crystal & symmetry & case & experimental value & method & remark & result \\
\hline
ZrIr$_2$ & #141 & - & - & HSE06 hybrid DFT & - & density of states within about 0.4 eV of the Fermi level 0.437 states/eV per atom \\
HfSi$_4$Ge$_2$C$_7$ & #8 & - & - & DFT (PBEsol) & doubtful & hole mass (harmonic mean over directions) 0.946 m_e \\
In5Te2Se2S & R3m & P substituting for S, 1 in 4 & - & r2SCAN meta-GGA & - & substitution energy 0.57 eV \\
Ba$_4$Ga & #87 & (101) facet, 11.6 Å film & - & SCAN+rVV10 & doubtful: it includes the strain energy of another functional's geometry & surface energy 0.56 J/m2 \\
TaMoS$_4$ & #187 & V$_{Mo}^{0}$ center, 24-atom cell, from the pure elements & - & DFT-LDA & doubtful: it includes the strain energy of another functional's geometry & formation energy 6.93 eV \\
RhNiP & P4/nmm & (100) surface, 8.7 Å film & - & HISS & - & calculated band gap 0.00 eV \\
HfPd$_9$Sn$_2$ & #123 & - & - & WC & - & density of states within about 0.4 eV of the Fermi level 0.251 states/eV per atom \\
Pt$_5$In$_2$ & #66 & (010) facet, 12.2 Å film & - & HSE06 hybrid DFT & doubtful: it includes the strain energy of another functional's geometry & surface energy 1.73 J/m2 \\
Sc4SiPS2 & - & (100) film, about 10 Å thick, with In for the outermost Sc & - & DFT (PBEsol) & doubtful & density of states within about 0.2 eV of the Fermi level 0.206 states/eV per atom \\
CdGa2O4 & P-42m & neutral O vacancy, 28-atom cell & undoped CdGa2O4 (Fd-3m): band gap 3.5 eV (powder, diffuse reflectance) & DSH & - & calculated widest gap near the Fermi level 4.078 eV; calculated gap between filled and empty levels 4.078 eV \\
NbGe & #198 & (001) facet, 15.3 Å film & - & HSE06 hybrid DFT & doubtful: it includes the strain energy of another functional's geometry & surface energy 1.88 J/m2 \\
Ba$_2$Pt$_6$AlP & #166 & Al$_{Pt}^{0}$ center, 30-atom cell, from the pure elements & - & HSE06 hybrid DFT & doubtful: it includes the strain energy of another functional's geometry & formation energy 0.41 eV \\
ZnSnSiO5 & Amm2 & neutral Zn-on-Sn antisite, 48-atom cell & - & DD-RSH-CAM & doubtful & calculated widest gap near the Fermi level 1.893 eV; calculated gap between filled and empty levels 1.893 eV \\
Al$_2$Te$_2$BrI & #1 & - & - & HSE06+D3 & - & lattice constant a 4.095 Å; lattice constant b 6.914 Å; lattice constant c 8.242 Å; density 3.799 g/cm³; mean distance to the nearest neighbour 2.467 Å; mean distance from Br to its nearest neighbour 2.261 Å \\
MnFeNi$_{14}$ & #123 & - & - & DFT (PBEsol) & - & density of states within about 0.4 eV of the Fermi level 1.314 states/eV per atom; spin polarisation near the Fermi level -44.35 %; largest spin moment on one atom 3.060 μB \\
Ca2RuIr3Si4 & P-4m2 & Sr substituting for Ca, 1 in 8 & - & r2SCAN meta-GGA & - & substitution energy 0.44 eV \\
NaTbS2 & R-3m & (11-20) surface, 4.0 Å film & - & HISS & - & electron affinity 2.05 eV \\
gamma-Nb4N3 & I4/mmm & F substituting for N (site 1 of 2), 1 in 15 & - & HSE06 hybrid DFT & - & density of states within about 0.4 eV of the Fermi level 0.296 states/eV per atom \\
SnGe$_3$O$_8$ & #12 & V$_{O}^{0}$ center (site 2 of 3), 36-atom cell, from the pure elements & - & r2SCAN+D3(BJ)-ATM & - & formation energy 4.34 eV \\
Ga$_3$Al$_2$As$_3$Sb$_2$ & #8 & Se$_{As}$ center (next to 1 Al and 3 Ga), 1 in 9 & - & HSE06 hybrid DFT & doubtful: it includes the strain energy of another functional's geometry & substitution energy 0.73 eV \\
SnZrCl6 & R-3 & neutral Sn vacancy, 32-atom cell & - & HSE06 hybrid DFT & doubtful & calculated widest gap near the Fermi level 1.411 eV \\
AlGaSn$_2$Te$_2$ & #10 & - & - & rVV10 & - & density 4.830 g/cm³; mean distance to the nearest neighbour 2.706 Å; lattice constant a 7.592 Å; lattice constant b 4.376 Å; lattice constant c 12.46 Å; β of the conventional cell 101.7 ° \\
Pt$_3$SeS$_3$Te$_2$ & #156 & V$_{Te}^{0}$ center (site 2 of 2), 36-atom cell, from the pure elements & - & rVV10 & - & formation energy 1.52 eV \\
beta′-Mg$_9$Si$_5$ & - & Co$_{Mg}$ center (4-fold site), 1 in 18 & - & PBEsol+DMFT & - & largest lasting moment of a d shell in the paramagnet 0.347 μB; largest instantaneous moment of a d shell 1.391 μB \\
Lu$_4$PdPt$_3$Si$_4$ & #5 & - & - & DFT (PBEsol) & doubtful: it relaxed to a cell whose proportions differ from the given one's by over 8% & density of states within about 0.4 eV of the Fermi level 0.571 states/eV per atom; energy of mixing from LuPtSi and LuPdSi in the I41md structure -0.310 meV/atom \\
YTaCo$_4$B$_4$ & #123 & V$_{Co}^{0}$ center, 40-atom cell, from the pure elements & - & HSE06 hybrid DFT & doubtful: it includes the strain energy of another functional's geometry & formation energy 2.72 eV \\
monoclinic Pt$_3$Si & - & Au$_{Pt}$ center (site 1 of 3), 1 in 24 & - & HSE06 hybrid DFT & - & substitution energy 1.07 eV \\
zircon dysprosium vanadate & - & (110) facet, 5.0 Å film & - & r2SCAN meta-GGA & - & ionization potential 6.76 eV \\
Sr$_2$BiF$_2$ & #139 & (101) facet, 11.6 Å film & - & DFT (PBEsol) & - & surface energy 0.62 J/m2 \\
Sr$_2$CaCu$_2$ & #127 & Ar$_{i}^{0}$ center, 30-atom cell, from the pure elements & - & PET-OMat-S (machine-learned potential) & - & formation energy 0.69 eV \\
YLuNb$_2$O$_8$ & #3 & V$_{O}^{0}$ center (site 4 of 4), 24-atom cell, from the pure elements & - & r2SCAN meta-GGA & - & formation energy 6.59 eV \\
AcCuF$_6$ & #166 & (11-20) facet, 7.1 Å film & - & r2SCAN meta-GGA & - & magnetic moment 0.25 μB/atom \\